Formula; Space group; Case; observed; Functional; Remark; Result
orthorhombic ordered Ga0.125Al0.875Sb; Pmm2; -; -; HSE06; -; formation energy -0.3 eV atom⁻¹
rhombohedral Sb; R-3m; Ta substituting for Sb, 1 in 54; -; r2SCAN+rVV10; -; density of states within about 0.4 eV of the Fermi energy 0.262 states/eV per atom
Mg2Zn3Se2Te3; R3m; (11-20) surface, 4.3 Å film; -; HSE06; -; VBM depth below vacuum 6.0 eV
tetragonal TiTaNbRh; P4mm; -; -; PBEsol; -; "elastic stiffness coefficient c13 143.3 GPa; elastic stiffness coefficient c33 294.2 GPa; elastic stiffness coefficient c44 85.26 GPa; Hill-averaged Poisson ratio 0.342; longitudinal sound speed in the polycrystalline material 5.158 km s⁻¹; transverse wave speed c_T in a polycrystalline solid 2.529 km s⁻¹"
LuScS2Br2; -; Se replacing Br (next to 2 Lu) in a sheet, 1 in every 12 substituted; -; r2SCAN; -; substitution energy E_sub 2.5 eV
TlHgInBr3Cl3; P1; -; -; LDA; -; harmonic mean of the directional hole effective masses 1.069 m_0
tetragonal Zr6Co4AgAu; I4/mmm; -; -; r2SCAN; doubtful: the cells may be in different spin or electronic states, so their differences needn't come from the stated change; density of states within about 0.4 eV of the Fermi energy 1.090 states/eV per atom
hexagonal digallium trisulfide; -; Bi replacing S (site 3 of 3), 1 in every 18 substituted; -; PET-OMat-S (machine-learned potential); -; substitution energy E_sub 1.8 eV
monoclinic AcHO2; P2_1/m; -; -; TPSS; doubtful; harmonic mean of the directional hole effective masses 3.741 m_0
monoclinic TlAsSe3; P2_1; -; -; HSE06; -; calculated energy gap 1.3 eV
NbNi3; -; (0001)-oriented film, thickness: approx. 13 Å; -; vdW-DF; -; WF 4.6 eV
Ag5Al2; R-3m; (10-11) surface, 10.0 Å film; -; EAM (force field); doubtful: the cells may differ in a second way, such as a distortion that only some of them made, so their differences needn't come from the stated change; surface energy per unit area 1.1 J m-2
tetragonal CsRu2As2; I4/mmm; -; -; HSE06; -; "density of states within about 0.4 eV of the Fermi energy 0.411 states/eV per atom; Hill-averaged shear modulus G_H 19.07 GPa; polycrystalline Young's modulus (Hill) 49.48 GPa; elastic stiffness coefficient c11 63.98 GPa; elastic stiffness coefficient c12 55.05 GPa; elastic stiffness coefficient c13 25.36 GPa"
Cs5AuO2Se; P4/mmm; Pb substituting for Au, 1 in 4; -; r2SCAN; -; "total spin moment m_s of the cell 1 μB; highest spin magnetic moment among all atomic sites 0.053 μB"
cubic La7Zr; Fm-3m; Ca replacing La (next to 12 La), 1 in every 28 substituted; -; HSE06; -; density of states within about 0.4 eV of the Fermi energy 1.269 states/eV per atom
Y4CuSn8; Pmm2; Sc substituting for Y (site 3 of 4), 1 in 8; -; r2SCAN; -; substitution energy E_sub 0.6 eV
monoclinic CoPt2Ni4; C2/m; -; -; PBEsol+DMFT; -; "largest long-lived d-shell local moment in the paramagnetic state 1.283 μB; largest unscreened (instantaneous) d-shell local moment 1.780 μB; quasiparticle mass enhancement 2.433"
tetragonal AgCd2AlTe4; I-42m; Sb replacing Te, 1 in every 16 substituted; -; LDA; doubtful: it includes the strain energy of another functional's geometry; substitution energy E_sub 1.4 eV
rhombohedral Zr2AlN; R-3m; (11-20)-oriented surface, 4.8 Å slab; -; r2SCAN+rVV10; -; calculated energy gap 0.0 eV
anatase TiO2; I41/amd; -; volume = 11.35 Å³/atom (298 K, diffraction); MACE-MPA-0 (machine-learned potential); -; mean atomic volume 12 A^3/atom
Be2Nd2SiO7; P-421m; -; -; HLE17; -; highest spin magnetic moment among all atomic sites 2.774 μB
orthorhombic MgSc3In; Cmcm; (010)-oriented surface, 10.3 Å slab; -; PBEsol; -; surface energy per unit area 1.5 J m-2
hexagonal BaAuCu; P-6m2; Ag replacing Au, 1 in every 8 substituted; -; SG4; doubtful: it includes the strain energy of another functional's geometry; substitution energy E_sub 0.8 eV
monoclinic ordered SnS1.5Te0.5; C2/m; -; -; rev-vdW-DF2; doubtful: it includes the strain energy of another functional's geometry; formation energy -0.3 eV atom⁻¹
orthorhombic cobalt monogermanide; Pnma; (100)-oriented surface, 13.4 Å slab; -; r2SCAN+rVV10; -; WF 4.9 eV
Cd6SSe2Te3; Pmm2; neutral S interstitial, 24-atom cell; -; evGW@r2SCAN; -; "calculated maximum gap around the Fermi energy 1.517 eV; calculated energy gap between occupied and unoccupied states 1.517 eV"
orthorhombic moly disilicide; Pnma; (001)-oriented surface, 12.5 Å slab; MoSi2 (I4/mmm): work function = 4.73 eV; r2SCAN+SOC; -; WF 3.7 eV
Fe4Pt3Ni5; Amm2; neutral Fe-on-Pt antisite (next to 6 Fe and 6 Ni), 24-atom cell; -; r2SCAN; -; "density of states within about 0.4 eV of the Fermi energy 0.735 states/eV per atom; spin polarization near E_F -62.24 %; total spin moment m_s of the cell 37.51 μB; highest spin magnetic moment among all atomic sites 3.294 μB"
tetragonal TaRuRhGa; I-4m2; -; -; PBEsol; -; Θ_D (elastic) 380.9 K
cubic YScAgZn; F-43m; (110)-oriented surface, 4.9 Å slab; -; AM05; -; WF 2.6 eV
4H-germanium; -; substitutional Rh impurity (site 2 of 2), 1 in every 32 substituted; -; optB86b-vdW; -; calculated energy gap between occupied and unoccupied states 0.000 eV
trigonal ZnNbF6; P312; (11-20)-oriented surface, 10.0 Å slab; -; HSEsol; -; WF 5.3 eV